Computed values

C3NH5Br (P-1), sheet, 1 layer | HISS | calculated Eg 5.46 eV
Ir3Rh5 (P4/mmm) | optB88-vdW | calculated Eg 0.00 eV
SnC7 (P-43m) | HISS | calculated Eg 3.03 eV
scheelite SrWO4 (I41/a), (101) surface, 14.8 Å film | HISS | calculated Eg 6.87 eV
CaHfN2 (R-3m) | HSE12s | calculated Eg 1.58 eV
TiNi2CuAl2 (Amm2), (010) surface, 4.2 Å film | HSE | calculated Eg 0.00 eV
Cs2AuH5 (I4mm), (100) surface, 12.4 Å film | HSE | calculated Eg 2.41 eV
orthorhombic La3IrAu (Cmcm) | r²SCAN | calculated Eg 0.00 eV
hexagonal AuCoS2 (P63/mmc), (11-20) slab, 5.0-Å-thick slab | HSE | calculated Eg 0.64 eV
Na3LiC4N4 (Pm) | DFT-LDA | calculated Eg 5.71 eV
monoclinic Cs2Ge3Te5 (C2/m), (010) slab, 8.7-Å-thick slab | SCAN+rVV10 | calculated Eg 0.00 eV
tetragonal BaNiAuP (P4/nmm), (100) slab, 5.8-Å-thick slab | HISS | calculated Eg 0.00 eV
monoclinic LaYSi2O7 (C2) | r2SCANh | calculated Eg 6.18 eV
monoclinic Hf2PtS3Se3 (Cm), free-standing 2D crystal, N = 2 layers | HISS | calculated Eg 1.87 eV
monoclinic TaNi5 (C2/m) | HSE | calculated Eg 0.00 eV
SnTiNb2S8 (Cm) | optPBE-vdW | calculated Eg 0.00 eV
YAu2In, thin film exposing the (110) face, ≈7 Å thick, Au → Cu substitution at the outermost Au sites | HISS | calculated Eg 0.00 eV
tetragonal ZnAlGaSiAs4 (I-4) | HSE | calculated Eg 1.93 eV
Pb2SSe (P4/nmm) | HSE03 | calculated Eg 0.65 eV; vs measured: PbS0.5Se0.5 (alloy, Fm-3m): band gap 0.33 eV (300 K)
monoclinic MoWCoNi2Si4 (Cm) | LAK | calculated Eg 0.00 eV
HfMo2O8 (C2/m) | r2SCANh | calculated Eg 4.24 eV
Ti9InGa2N3 (P-3m1) | TASK | calculated Eg 0.00 eV
A15 Mo3Ge (Pm-3n) | GGA-PBEsol | calculated Eg 0.00 eV; vs measured: band gap 0 eV (a metal, no gap)
rhombohedral Ta3W3Mo (R3m), (11-20) slab, 9.0-Å-thick slab | HSE | calculated Eg 0.00 eV